First-principles data

CsAgCdO2 in C2/m was studied in CAM-B3LYP, where its calculated E_gap equals 5.28 eV.
Within HISS, orthorhombic calcium fluoride is found to have a calculated E_gap of 11.26 eV. In the lab, CaF2 (Fm-3m) shows a band gap of 11.8 eV.
NbCo4Al in F-43m (+0.75% uniaxial strain along [001]) was studied in DFT-HSE06, where its calculated E_gap equals 0.00 eV.
AuGeAs in R3m was studied in evGW0@r2SCAN, where its calculated E_gap equals 1.07 eV.
lanthanum aluminate in P2_1/m was studied in Hartree-Fock, where its calculated E_gap equals 13.67 eV. Experiment gives LaAlO3 (perovskite) a band gap of 5.6 eV (d-state bandgap).
Pb3Se2Te in P21/m was studied in DFT-HSE06, where its calculated E_gap equals 0.96 eV.
Within DFT-r2SCAN, BaCd3Sn2O8 in Pm is found to have a calculated E_gap of 1.52 eV.
La2Rh2AlSi in P4mm was studied in DFT-HSE06, where its calculated E_gap equals 0.00 eV.
Y2AlInO6 in P21/c was studied in r2SCAN0+SOC, where its calculated E_gap equals 7.05 eV.
Within optB88-vdW, Au3Zn in P-6m2 is found to have a calculated E_gap of 0.00 eV.
Within r2SCAN+rVV10, Hf2RuSi2 in Immm is found to have a calculated E_gap of 0.00 eV.
BaMgAg2Si in I-4m2 (on the lattice of BaMgAg2Al) was studied in DFT-HSE06, where its calculated E_gap equals 0.00 eV.
Li2NaInCl6 in R3 (-1.6% biaxial strain in the (10-10) plane) was studied in DFT-HSE06, where its calculated E_gap equals 5.16 eV.
Within HISS, ScCu3 in Fm-3m (on the lattice of ScZn3) is found to have a calculated E_gap of 0.00 eV.
Within HSEsol, rutile tin dioxide in P4_2/mnm (+4.5% shear strain between [001] and [110]) is found to have a calculated E_gap of 2.65 eV. Measurements on unstrained SnO2 (P42/mnm) find a band gap of 3.5 eV (approximate).
ordered Cs0.5Rb0.5K2TeH in I4/mmm (-4.5% uniaxial strain along [110]) was studied in AK13, where its calculated E_gap equals 4.74 eV.
Within DFT-HSE06, ordered Cd0.6Zn0.4Te in R3m (+1.5% uniaxial strain along [11-20]) is found to have a calculated E_gap of 1.54 eV. Measurements on Cd0.6Zn0.4Te (alloy, F-43m) find a band gap of 1.84 eV (film, 4.5 K, exciton photoluminescence plus binding energy).
Within DFT-HSE06, beryllium oxide in P4_2/mnm (+1.5% uniaxial strain along [100]) is found to have a calculated E_gap of 9.09 eV. As measured, unstrained BeO (wurtzite, P63mc) has a band gap of 10.6 eV.
Within ωB97X, Cd3Mg3S2Se4 in P-3m1 is found to have a calculated E_gap of 5.76 eV.
Sr2HfZr2O8 in C2/m was studied in DFT-HSE06, where its calculated E_gap equals 5.70 eV.
Within DFT-HSE06, LaZn3Ga in I4mm is found to have a calculated E_gap of 0.00 eV.
C49 hafnium digermanide (+1% uniaxial strain along [001]) was studied in HSE03+SOC, where its calculated E_gap equals 0.00 eV. When unstrained HfGe2 (Cmcm) is measured, the band gap is 0 eV (a metal, no gap).
SiSSe in Cmmm was studied in r2SCANh, where its calculated E_gap equals 3.03 eV.
Within DFT-HSE06, BeZn2Se2Te in P3m1 is found to have a calculated E_gap of 2.37 eV.